{"formula": "GaMg3Sr", "sg": "Cmcm", "xc": "DFT-PBEsol", "remark": "doubtful: the cell and its end members may not have kept one structure", "formation energy referenced to the I4/mmm phases of SrGa4 and SrMg4 [meV atom⁻¹]": -57.44}
{"formula": "FeNi3", "sg": "I4/mmm", "xc": "DFT (r2SCAN)", "net magnetization [μB per atom]": 1.27, "observed": "FeNi3 (Pm-3m): saturation moment per atom = 1.183 μB (magnetic induction)"}
{"formula": "KRbS5", "sg": "Cm", "xc": "EV93", "remark": "doubtful", "m_h* (harmonic average over directions) [m_e]": 2.964}
{"formula": "ZnAuRuZr", "sg": "I-4m2", "xc": "AM05", "calculated band gap [eV]": 0.00}
{"formula": "V2GeN", "sg": "P63/mmc", "xc": "DFT-PBEsol", "bulk modulus B_0 [GPa]": 209}
{"formula": "MnFePt2Ni8", "sg": "C2/m", "xc": "DFT-PBEsol", "formation energy referenced to the Cmmm phases of MnPtNi4 and FePtNi4 [meV atom⁻¹]": -0.316, "Poisson's ratio (Hill)": 0.297, "polycrystalline P-wave velocity [km/s]": 5.609, "transverse wave speed c_T in a polycrystalline solid [km/s]": 3.015, "Debye temperature from elastic constants [K]": 444.1}
{"formula": "Hg3Te2I2", "sg": "I213", "xc": "rSCAN", "m_h* (harmonic average over directions) [m_e]": 0.983}
{"formula": "Al2Mg2Te4Se", "sg": "P-3m1", "case": "+0.5% uniaxial strain along [1-100]", "xc": "ωB97X", "calculated band gap [eV]": 5.75}